DFT (PBEsol) gives Sr4CuAg3Zn2 (Cm) (+1% biaxial strain in the (001) plane) a V/N of 25.9 Å³/atom. DFT (PBEsol) gives Na2CeN2 (P-3m1) a V/N of 15.3 Å³/atom. Measurements on C16H8Br2N2O2 (P21/c) find a volume of 11.51 Å³/atom (298 K, diffraction). r²SCAN+D3(BJ) gives C16H8Br2N2O2 (P2_1/c) a V/N of 11.1 Å³/atom. When Ag (Fm-3m) is measured, the volume is 17.05 Å³/atom (293 K, diffraction). DFT-LDA gives bcc silver a V/N of 16.1 Å³/atom. Experimentally, In2Te3 (F-43m) has a volume of 35.18 Å³/atom (diffraction). BEEF-vdW gives α-indium(III) telluride a V/N of 38.8 Å³/atom. HSE06 hybrid DFT predicts that ordered BaSe0.4S0.4Te0.2 (Immm) has a V/N of 36.4 Å³/atom. r2SCAN meta-GGA gives CaCuO2 (Cmmm) a V/N of 11.7 Å³/atom. CHGNet 0.3.0 (machine-learned potential) predicts that Sr2ZrPt3Sb4 (P-4m2) (+2.4% biaxial strain in the (001) plane) (remark: doubtful: it relaxed to a cell whose proportions differ from the given one's by over 8%) has a V/N of 24.8 Å³/atom. PET-OMAD-S (machine-learned potential) predicts that SnCd6S3Se4 (R3m) has a V/N of 21.7 Å³/atom. rVV10 gives C4H8N3O4As (P1) a V/N of 9.7 Å³/atom. Experimentally, CaZrO3 (Pnma) at ambient pressure has a volume of 12.87 Å³/atom (diffraction). rigid-ion Morse (force field) gives orthorhombic calcium zirconate (at 12 GPa) a V/N of 12.2 Å³/atom. rev-vdW-DF2 gives TiMo3S2Se6 (P3m1) a V/N of 20.1 Å³/atom. Experiment gives Al2O3 (R-3c) a volume of 8.49 Å³/atom (diffraction). r2SCAN meta-GGA predicts that alumina (Pbca) has a V/N of 8.4 Å³/atom. PET-OMAD-S (machine-learned potential) predicts that ordered Ta0.5Nb0.5C (P-6m2) (at 10 GPa) has a V/N of 10.6 Å³/atom. AM05 gives ordered WGe0.75Si1.25 (Cm) (+3.6% biaxial strain in the (010) plane) a V/N of 14.8 Å³/atom. HSE06 hybrid DFT predicts that Nb7Ni (Im-3m) has a V/N of 16.9 Å³/atom. DFT (PBEsol) gives UFe4C4 (I4/m) a V/N of 9.8 Å³/atom. PET-OMat-S (machine-learned potential) gives Li2PbSnS2Se2 (P-42m) (P2 order with 67% unlike pairs) a V/N of 25.0 Å³/atom. DFT (PBEsol) predicts that Ca5Ga2P4 (Cmce) (at 8 GPa) has a V/N of 22.1 Å³/atom. SG4 predicts that RbY2TlSe4 (P-6m2) (+1% biaxial strain in the (11-20) plane) has a V/N of 29.0 Å³/atom. rMS-RPBEl predicts that BaPtSi3 (I4mm) (-1.5% biaxial strain in the (001) plane) has a V/N of 19.2 Å³/atom. MACE-MPA-0 (machine-learned potential) gives Co7Sn3 (C2/m) a V/N of 13.4 Å³/atom. In experiments on AlSb (F-43m), the volume is 28.86 Å³/atom (diffraction). r2SCAN meta-GGA predicts that B3 aluminum antimonide has a V/N of 29.6 Å³/atom. HSE06 hybrid DFT predicts that Cd2HgBeTe4 (Cm) has a V/N of 31.7 Å³/atom. r2SCAN meta-GGA predicts that Ag2AuSb4 (C2/m) (+0.5% biaxial strain in the (001) plane) has a V/N of 25.0 Å³/atom. DFT (PBEsol) gives sodium bismuth sulfide (Cm) a V/N of 23.6 Å³/atom. r2SCAN meta-GGA predicts that Au3BiTe4 (I4/mmm) has a V/N of 26.3 Å³/atom. r2SCAN meta-GGA predicts that Ru3Co2 (I4/mmm) (+2.4% uniaxial strain along [001]) (remark: doubtful: it relaxed to a cell whose proportions differ from the given one's by over 8%) has a V/N of 12.7 Å³/atom. DFT (PBEsol) predicts that Cd7S2SeTe4 (R3m) has a V/N of 24.2 Å³/atom. DFT (PBEsol) gives La4CuAg2In (R-3m) a V/N of 26.2 Å³/atom. rMS-RPBEl gives Ga2AlN2P (P3m1) a V/N of 14.0 Å³/atom. PET-OMat-S (machine-learned potential) gives Sc2Ni2Ge3 (Cmcm) (-1.5% biaxial strain in the (001) plane) a V/N of 15.7 Å³/atom.